First-principles data

- trigonal Ga4Tl4Se7Te [P3m1]: r2SCAN+D3(BJ) atomic volume 28 A^3/atom
- tetragonal Pd5Co3 [P4/mmm]: LDA atomic volume 13 A^3/atom
- tetragonal Sn4HgPt3Ba2 [P-4m2]: HSE06 atomic volume 25 A^3/atom
- L12 Pt3Ti, -0.5% [001] uniaxial strain: TPSS atomic volume 15 A^3/atom; vs measured: unstrained Pt3Ti (Pm-3m): volume = 14.80 Å³/atom (diffraction)
- Hf4Pt3Co [Pm]: HSE06 atomic volume 18 A^3/atom
- hexagonal AlCu3 [P6_3/mmc], (10-10)-plane biaxial strain: -0.75%: PET-MAD-S 1.6 (machine-learned potential) atomic volume 12 A^3/atom
- orthorhombic Ga2Zn3Ni3 [Pmmm]: vdW-DF3-opt1 atomic volume 12 A^3/atom
- tetragonal Al2Rh4FeHg [P4/mmm]: r2SCAN atomic volume 14 A^3/atom